Simulation summary

Cd4Zn2STe5 [#1], Al at the Zn position (site 1 of 2), on 1 of 6 sublattice sites
functional: DFT-PBEsol
computed widest gap near the Fermi level: 0.559 eV
computed gap between filled and empty levels: 0.000 eV

Ruddlesden-Popper Ba2SnO4 [#139], Li at the Sn position, on 1 of 5 sublattice sites
functional: BLYP+D3(BJ)
computed widest gap near the Fermi level: 2.827 eV
computed gap between filled and empty levels: 0.000 eV

Ba3TiFe2O9 [#164], Zn at the Fe position (site 3 of 3), on 1 of 4 sublattice sites
functional: HSEsol
remark: doubtful
computed widest gap near the Fermi level: 1.601 eV
computed gap between filled and empty levels: 1.601 eV

RhPoBr, two-dimensional (2D) nanosheet
functional: HISS
computed widest gap near the Fermi level: 2.460 eV
computed gap between filled and empty levels: 2.460 eV

Cu4Ga3AlO8 [#10]
functional: DD-r2SCANH
computed widest gap near the Fermi level: 3.203 eV
computed gap between filled and empty levels: 3.203 eV

Rb2CN2 [#12]
functional: DFT-HSE06
computed widest gap near the Fermi level: 4.144 eV
computed gap between filled and empty levels: 4.144 eV

thortveitite-type Sc2Ge2O7, Re at the Ge position, on 1 of 6 sublattice sites
functional: rev-vdW-DF2
computed widest gap near the Fermi level: 2.988 eV
computed gap between filled and empty levels: 0.458 eV

Mg6NiO8 [#225], neutral O monovacancy (5-fold site), 60-atom simulation cell
functional: DD-r2SCANH
remark: doubtful
computed widest gap near the Fermi level: 2.580 eV

Sn3Si3N8 [#5], neutral Sn monovacancy (site 2 of 2), 28-atom simulation cell
functional: DFT-HSE06
computed widest gap near the Fermi level: 1.458 eV
computed gap between filled and empty levels: 1.458 eV
net spin moment of the cell: 4 μB
largest spin moment on one atom: 0.587 μB

LiSrP [#194], neutral P monovacancy, 24-atom simulation cell
functional: DFT-HSE06
computed widest gap near the Fermi level: 1.089 eV
computed gap between filled and empty levels: 0.000 eV
net spin moment of the cell: 1 μB
largest spin moment on one atom: 0.026 μB

InGa5P3As3 [Pmm2]
functional: r2SCAN+rVV10
computed widest gap near the Fermi level: 1.257 eV
computed gap between filled and empty levels: 1.257 eV

BaH2I2O7 [#15], As at the O position (site 4 of 4), on 1 of 14 sublattice sites
functional: DFT-HSE06
remark: doubtful
computed widest gap near the Fermi level: 1.715 eV

cubic pyrochlore Ca2Nb2O7, Fe at the Nb position, on 1 of 8 sublattice sites
functional: PBE0
remark: doubtful
computed widest gap near the Fermi level: 1.405 eV
measured: undoped Ca2Nb2O7 (phase not stated): band gap 4.3 eV (powder)

ZrNbNO3 [#4], neutral N monovacancy, 24-atom simulation cell
functional: DFT-r2SCAN
computed widest gap near the Fermi level: 1.331 eV
computed gap between filled and empty levels: 0.174 eV

RbK5As2 [P3m1], neutral K vacancy (next to 3 As, 3 K and 3 Rb), 24-atom cell
functional: DD-r2SCANH
remark: doubtful: the run may have ended in a false, metastable or unconverged electronic or spin state
computed widest gap near the Fermi level: 0.551 eV
computed gap between filled and empty levels: 0.288 eV
largest spin moment on one atom: 0.142 μB

pyrite-type SiN2, Ru at the Si position, on 1 of 16 sublattice sites
functional: DD-PBE0
computed widest gap near the Fermi level: 3.321 eV
net spin moment of the cell: 2 μB
largest spin moment on one atom: 1.533 μB

Ga3Al3As5Sb [Pm], neutral Al vacancy (site 2 of 3), 24-atom cell
functional: DFT-HSE06
computed widest gap near the Fermi level: 0.283 eV
computed gap between filled and empty levels: 0.000 eV

Sr4BiTe2Br [#139]
functional: DFT-r2SCAN
computed widest gap near the Fermi level: 1.360 eV
computed gap between filled and empty levels: 1.360 eV

InGaAl4Sb6 [#6]
functional: HISS
computed widest gap near the Fermi level: 1.620 eV
computed gap between filled and empty levels: 1.620 eV

La2O3 [#148]
functional: HSE12s
computed widest gap near the Fermi level: 5.139 eV
computed gap between filled and empty levels: 5.139 eV
measured: La2O3 (P-3m1): band gap 6.0 eV (indirect, approximate)

Si2GeSn [#160], Sb at the Sn position (site 1 of 2), on 1 of 8 sublattice sites
functional: DFT-HSE06
computed widest gap near the Fermi level: 0.581 eV
computed gap between filled and empty levels: 0.000 eV

CsVN2 [#227]
functional: DSH
computed widest gap near the Fermi level: 1.304 eV
computed gap between filled and empty levels: 1.304 eV

Rb2LiCrBr6 [#164], Ba at the Rb position, on 1 of 6 sublattice sites
functional: DFT-HSE06
computed widest gap near the Fermi level: 2.435 eV
computed gap between filled and empty levels: 0.201 eV
net spin moment of the cell: 10 μB
largest spin moment on one atom: 3.303 μB

LiLa2AuO2Te2 [#115], neutral La-on-Au antisite, 32-atom simulation cell
functional: r2SCAN+D3(BJ)
computed widest gap near the Fermi level: 0.575 eV
computed gap between filled and empty levels: 0.519 eV

CuSiO3 [#51], Nb at the Si position, dopant: Nb, 25%
functional: DFT-r2SCAN
remark: not the ground state
computed widest gap near the Fermi level: 1.028 eV
computed gap between filled and empty levels: 0.000 eV
measured: undoped CuSiO3 (dehydrated dioptase, R-3): band gap 3.52 eV (powder, 300 K, UV-VIS reflectance)

Mn2SnF6 [P-31m]
functional: DD-PBE0
computed widest gap near the Fermi level: 5.375 eV
computed gap between filled and empty levels: 5.375 eV
largest spin moment on one atom: 4.659 μB

W4STe7 [#156], neutral S-on-Te antisite (site 1 of 7), 36-atom simulation cell
functional: HSEsol
computed widest gap near the Fermi level: 0.397 eV
computed gap between filled and empty levels: 0.397 eV

alpha-MoO3, Zr at the Mo position, dopant: Zr, 25%
functional: DFT-HSE06
computed widest gap near the Fermi level: 1.911 eV
computed gap between filled and empty levels: 1.911 eV
measured: undoped MoO3 (orthorhombic alpha-MoO3, Pnma): band gap 3.2 eV

InAl2NP2 [Imm2], Sn substituting for In, 1 in 5
functional: DFT-HSE06
remark: doubtful: the moment doesn't fit the electron count, so bands are partly filled on this k-mesh
computed widest gap near the Fermi level: 0.760 eV
computed gap between filled and empty levels: 0.000 eV
net spin moment of the cell: 0.750 μB
largest spin moment on one atom: 0.103 μB

RaThN2 [P63/mmc], neutral N vacancy, 32-atom cell
functional: DD-RSH-CAM
remark: doubtful
computed widest gap near the Fermi level: 0.249 eV
computed gap between filled and empty levels: 0.000 eV
net spin moment of the cell: 0.500 μB
largest spin moment on one atom: 0.032 μB

In6AsSb5 [#5], Si at the As position, on 1 of 4 sublattice sites
functional: DFT-HSE06
computed widest gap near the Fermi level: 0.261 eV
computed gap between filled and empty levels: 0.000 eV

CdCN2 [#166], Au at the Cd position, on 1 of 8 sublattice sites
functional: DFT-HSE06
remark: doubtful
computed widest gap near the Fermi level: 1.162 eV